DFT-r2SCAN predicts that Rh2LaB2 (space group Fddd) has a total magnetic moment per atom of 0.00 μB/atom. DFT-r2SCAN gives Rh3Th2Ge (space group P63/mmc) an average volume per atom of 18.7 Å^3/atom. DFT-r2SCAN gives rhodium diphosphide (RhP2) (space group Pnnm) an average volume per atom of 15.2 Å^3/atom. HSEsol predicts that BiSbBr2 (space group C2/m) has a ΔEf of -0.40 eV per atom. DFT-r2SCAN gives Ag2La (space group Imma) a shear modulus μ of 15 GPa and an E of 41 GPa. r2SCAN+rVV10 gives LaNa5Se4 (space group I-42d) a theoretical electronic band gap of 2.66 eV. DFT-r2SCAN gives Sn4PtLi (space group I4/mcm) an average volume per atom of 22.0 Å^3/atom. DFT-r2SCAN predicts that Fe5B3 (space group I4/mcm) has a ΔEf of -0.24 eV per atom. r2SCAN0 predicts that GaPSO7 (space group R3) has a theoretical electronic band gap of 8.32 eV. r2SCAN+U predicts that Mn3NaO4 (space group I-4) has a theoretical minimum direct energy gap of 1.19 eV. r2SCAN+U gives LiGaO2 (space group Cmc21) (no spin) an average volume per atom of 9.0 Å^3/atom. Measurements on LiGaO2 (Pna21) find a volume of 10.75 Å³/atom (diffraction). DFT-r2SCAN gives Mo2VN3 (space group P-62m) an average volume per atom of 9.6 Å^3/atom.